HfAl<sub>2</sub>BaO<sub>6</sub> (No. 123) by HSEsol -> theoretical E<sub>g</sub> 3.44 eV
CsBSe3 (P21/c) by PBEsol -> volume per atom 28.3 Å³/atom [experimental value: volume 28.56 Å³/atom (diffraction)]
HfSnO4 (P4/mmm) by GW (G0W0 from PBE) -> theoretical smallest direct gap 2.055 eV
GaMnSe<sub>2</sub>Br (No. 10) by PET-OMat-S (machine-learned potential) (remark: not the ground state) -> wavenumber of the lowest-lying optical phonon at the Brillouin zone centre (negative if imaginary) -60.69 cm-1
Al<sub>2</sub>GaB<sub>2</sub>As<sub>5</sub> (No. 44) by MACE-MPA-0+D3(BJ) (machine-learned potential) -> wavenumber of the lowest-lying optical phonon at the Brillouin zone centre (negative if imaginary) 64.15 cm-1
YCl<sub>3</sub>, nanosheet, +1.5% in-plane biaxial strain by PET-OMAD-S (machine-learned potential) -> E(ε) − E(0) 1.736 meV/atom, mean in-plane 2D stress (positive = tensile) 0.348 N/m
zinc-blende ZnSe (No. 216), -1.5% isotropic strain within the (110) plane by PET-OMAD-S (machine-learned potential) -> volume per atom 22.0 Å³/atom [experimental value: unstrained ZnSe (F-43m): volume 22.76 Å³/atom (diffraction)]
Cu<sub>2</sub>Ni<sub>2</sub>N (No. 123), +0.8% strain applied along the [110] axis by PBEsol -> cell parameter a 3.777 Å, lattice parameter c 3.637 Å, mass density 8.274 g/cm^3, ⟨d<sub>NN</sub>⟩ 2.007 Å, min. Ni–1NN distance 1.819 Å, longest Ni–neighbour distance in the first coordination sphere 2.687 Å
BiSb5Te9 (Cm), -1.2% biaxial strain in the (001) plane by PBE+D3(BJ) -> cell parameter a 22.04 Å, unit cell dimension b 4.239 Å, lattice parameter c 11.23 Å, mass density 6.910 g/cm^3, ⟨d<sub>NN</sub>⟩ 3.024 Å, min. Te–1NN distance 2.979 Å
CuRb<sub>2</sub>SbCl<sub>6</sub> (No. 164), at 4.5 GPa by PBEsol -> volume per atom 23.2 Å³/atom
BiSbTe<sub>3</sub> (No. 5) by LDA -> enthalpy of formation -0.05 eV/atom
Ga5AlAs6 (P3m1) by PBE+D3(BJ) (remark: doubtful: the gap is so narrow that the bands may be inverted) -> hole effective mass m<sub>h</sub>* harmonically averaged over directions 0.050 m₀
ScSbTe<sub>3</sub>, nanosheet by LDA -> valence band maximum below the vacuum level 5.46 eV
GeTaVS<sub>6</sub>, nanosheet, uniaxially strained in-plane by +6%, normal to a shortest lattice vector by PBE -> E(ε) − E(0) 23.52 meV/atom, uniaxial stress as force per unit width (positive for tension) 3.448 N/m
ZrSi3C4 (P3m1) by PBEsol -> mass density 3.963 g/cm^3, ⟨d<sub>NN</sub>⟩ 1.938 Å, cell parameter a 3.179 Å, lattice parameter c 21.40 Å, mean bond length between the Zr site and its 4 nearest neighbours 2.114 Å
NbTaTiC<sub>3</sub> (No. 164), P-3m1-type order, 33% pairs of dissimilar atoms by PBEsol -> theoretical E<sub>g</sub> 0.00 eV